crystal; symmetry; system; method; remark; computed bandgap [eV]; measured
In2TiZnN; P4/mmm, #123; -; HSE06; -; 0.00; -
(11-20)-oriented Li4SrBi2 surface; R-3m, #166; 11.9 Å slab; HSE06; -; 1.11; -
Mn3Fe2Co2; R-3m; -; r2SCAN; -; 0.00; -
RhMnSe4; P-1, #2; -; rev-vdW-DF2; -; 0.00; -
(11-20)-oriented U2SbN2 surface; P-3m1, #164; 3.8 Å slab; PBEsol; -; 0.00; -
(0 0 1)-oriented Hf3CoGe2 surface; Pnma, #62; 5.1 Å slab; HSE06; -; 0.00; -
(1 0 0)-oriented V2Mo13 surface; P-1, #2; 10.2 Å slab; BLYP; -; 0.00; -
MgZnO2; P-4m2; (100) surface, 8.1 Å film; HSE06; -; 3.55; MgZnO2 (alloy, P63mc): band gap = 4.5 eV (film)
CsRbTlBi; Imm2; (010) surface, 12.5 Å film; HSE06; -; 0.41; -
TaTiAl2; P4/mmm, #123; -; r²SCAN+SOC; -; 0.00; -
Cu2HgGeSSe3; Cm; -; HSE06; -; 0.63; -
Bi; P63/mmc; (10-10) surface, 9.3 Å film; GAM; -; 0.00; Bi (phase not stated): band gap = 0.8 eV (monolayer, planar honeycomb bonded to SiC(0001), topologically nontrivial gap)
Al2SnI2Br4; P1; -; PBEsol+D3(BJ); -; 2.28; -
Na5CuAs2; C2/m, #12; -; HSE06; -; 1.04; -
(1 1 0)-oriented BiAsSe surface; Pnma, #62; 7.0 Å slab; HSE06; -; 0.73; -
BeCdSi2P4; Ama2, #40; -; PBEsol; -; 0.00; -
Y3Cu2; Cmmm, #65; -; PBEsol; -; 0.00; -
CoGaGe; -; (110)-oriented slab, slab thickness of about 10 Å, surface indexed in the ordered cell; HSE06; -; 0.00; -
AgSnGeSe4; C2; -; HSE12; -; 0.00; -
(10-10)-oriented 2H-CuAlO2 surface; -; 7.4 Å slab; BEEF-vdW; -; 1.43; -
ZrTi3N4; I4/mmm, #139; -; PBEsol+DMFT; -; 0.00; -
Ba4Li3AgHf2S10; P1, #1; -; HSE06; -; 1.71; -
C40 VSi2; P6222; (11-20) surface, 5.3 Å film; HISS; -; 0.00; bulk VSi2 (P6222): band gap = 0 eV (a metal, no gap)
ScPt2Zn; P4/mmm; (110) surface, 4.7 Å film; HSE06; -; 0.00; -
PdCo2Ge2; P4/mbm; (101) surface, 8.8 Å film; HSE06; -; 0.00; -
Fe3Co3Pt2; Fmmm; -; PBEsol+DMFT; -; 0.00; -
RaBiSbO6; C2, #5; -; r2SCAN; -; 2.16; -
(0 0 1)-oriented Zr6Ru5Pd surface; Immm, #71; 20.7 Å slab; r²SCAN+rVV10; -; 0.00; -
(1 0 0)-oriented Nb3Si2 surface; P4/mbm, #127; 13.4 Å slab; r²SCAN-L; -; 0.00; -
Ti5MoMn6; -; (001)-oriented slab, ~12 Å thick ({110} of the parent cubic lattice), outermost Ti replaced by Nb; r2SCAN; doubtful; 0.00; -
(10-10)-oriented AmCl3 surface; P63/m, #176; 12.7 Å slab; r2SCAN; -; 0.41; -
Mg2Ac2Ge2IBr; P2/m, #10; -; B3PW91; -; 1.80; -